Q: What does DFT (r2SCAN) give for the (001) surface plane of scheelite-type YVO4 (I41/a) (11.1 Å film)?
A: The VBM depth below vacuum is 7.6 eV.

Task: estimate the DFT-PBEsol result for the (100) surface plane of Sc2AlN3 (Cmc21) (16.0 Å film).
Answer: VBM depth below vacuum 2.8 eV

Task: estimate the revPBE result for the (11-20) surface of GaVC2 (P63mc) (8.2 Å film).
Answer: VBM depth below vacuum 4.1 eV

Task: estimate the DFT-PBEsol result for a 2D form of SnSSe (remark: doubtful).
Answer: VBM depth below vacuum 6.0 eV

Experiment gives SiO2 (amorphous) an ionisation energy of 9.4 eV.
Task: estimate the DFT-PBEsol result for the (0001) surface plane of alpha-quartz SiO2 (9.1 Å film).
Answer: VBM depth below vacuum 8.4 eV

Task: estimate the DFT-PBE result for the (11-20) surface of HgZnTe2 (R3m) (6.7 Å film).
Answer: VBM depth below vacuum 5.0 eV

Experimentally, Sb2Se3 (orthorhombic, Pbnm setting, Pnma) has an ionisation energy of 5.13 eV ((100) face, XPS valence band edge and secondary electron cut-off).
Task: estimate the PBE+D4 result for a sheet of rhombohedral Sb2Se3 (R-3m) (2 layers).
Answer: VBM depth below vacuum 5.2 eV

Q: What does PW91 give for the (001) surface plane of K3SbS4 (I-43m) (7.7 Å film)?
A: The VBM depth below vacuum is 5.6 eV.

Q: What does WC give for the (110) surface plane of zinc blende FeN (F-43m) (6.0 Å film)?
A: The VBM depth below vacuum is 5.0 eV.

In experiments on the (110) surface of ZnS (F-43m), the ionisation energy is 7.5 eV ((110) face, photoemission).
Task: estimate the DFT (LDA) result for the (110) surface of zinc-blende ZnS (F-43m) (15.1 Å film).
Answer: VBM depth below vacuum 6.0 eV

Task: estimate the optB88-vdW result for the (110) surface plane of Pb2SSe (P4/mmm) (12.0 Å film).
Answer: VBM depth below vacuum 4.6 eV

Q: What does HSE06+D3(BJ)-ATM give for the (11-20) surface of Zn2SSe (P3m1) (7.9 Å film)?
A: The VBM depth below vacuum is 6.6 eV.

Q: What does DFT-PBE give for the (001) surface of Y2HfO5 (Cmcm) (5.4 Å film)?
A: The VBM depth below vacuum is 4.0 eV.

As measured, CdS (P63mc) has an ionisation energy of 7.21 eV.
Q: What does DFT (r2SCAN) give for the (11-20) surface plane of greenockite (CdS) (10.3 Å film)?
A: The VBM depth below vacuum is 6.3 eV.

Q: What does DFT-PBEsol give for the (100) surface plane of MgZnF4 (P-421m) (7.1 Å film)?
A: The VBM depth below vacuum is 8.6 eV.

Experiment gives In2O3 (Ia-3) an ionisation energy of 8.15 eV.
Q: What does DFT-PBEsol give for the (010) surface plane of Rh2O3(II)-type In2O3 (5.5 Å film)?
A: The VBM depth below vacuum is 6.3 eV.

Task: estimate the DFT-PBE result for the (010) surface plane of Pb2ZrTiO6 (Amm2) (8.0 Å film).
Answer: VBM depth below vacuum 5.1 eV

Task: estimate the DFT-PBEsol result for the (11-20) surface plane of In4NAs3 (R3m) (10.2 Å film).
Answer: VBM depth below vacuum 4.8 eV

Task: estimate the vdW-DF-cx result for a 2D form of Sn3S4Se2 (Cm) (1 layer) (remark: doubtful).
Answer: VBM depth below vacuum 6.3 eV

Q: What does HSE06@PBE give for the (001) surface plane of diamond cubic Si (Fd-3m) (8.2 Å film, hydrogen-capped)?
A: The VBM depth below vacuum is 5.5 eV.

Q: What does DFT (LDA) give for a 2D form of In2SeS (R3m) (4 layers) (remark: doubtful)?
A: The VBM depth below vacuum is 6.1 eV.

Q: What does DFT (LDA) give for a sheet of BiSbSeTe2 (remark: doubtful)?
A: The VBM depth below vacuum is 5.2 eV.

Task: estimate the PBE+D3(BJ) result for a 2D form of GaSe.
Answer: VBM depth below vacuum 5.8 eV

Task: estimate the DFT-PBEsol result for the (100) surface plane of In3P2Sb (I-4m2) (6.5 Å film).
Answer: VBM depth below vacuum 4.7 eV

Task: estimate the DFT-PBE result for the (0001) surface of ilmenite-type LiNbO3 (R-3) (14.2 Å film).
Answer: VBM depth below vacuum 6.9 eV

Task: estimate the PBE0@PBE result for the (001) surface plane of YNbO4 (P2/c) (7.9 Å film).
Answer: VBM depth below vacuum 8.8 eV

Q: What does DFT (LDA) give for the (010) surface plane of CdZnSb3I (Cc) (10.0 Å film)?
A: The VBM depth below vacuum is 4.9 eV.

Task: estimate the HSE06@PBE result for the (11-20) surface plane of PbMgSe2 (R-3m) (8.1 Å film).
Answer: VBM depth below vacuum 5.5 eV

Q: What does DFT-PBEsol give for the (11-20) surface plane of Al2NP (P3m1) (7.0 Å film)?
A: The VBM depth below vacuum is 5.3 eV.

Q: What does DFT-PBE give for the (11-20) surface plane of 3R-CuInO2 (10.1 Å film)?
A: The VBM depth below vacuum is 4.6 eV.

When PbS (Fm-3m) is measured, the ionisation energy is 5 eV (photoemission threshold).
Q: What does hybrid DFT (HSE06) give for the (001) surface plane of B1 PbS (8.9 Å film)?
A: The VBM depth below vacuum is 4.7 eV.

When the (110) surface of AlSb (F-43m) is measured, the ionisation energy is 5.22 eV ((110) face).
Q: What does DFT-PBEsol give for the (110) surface plane of AlSb (F-43m) (13.1 Å film)?
A: The VBM depth below vacuum is 4.9 eV.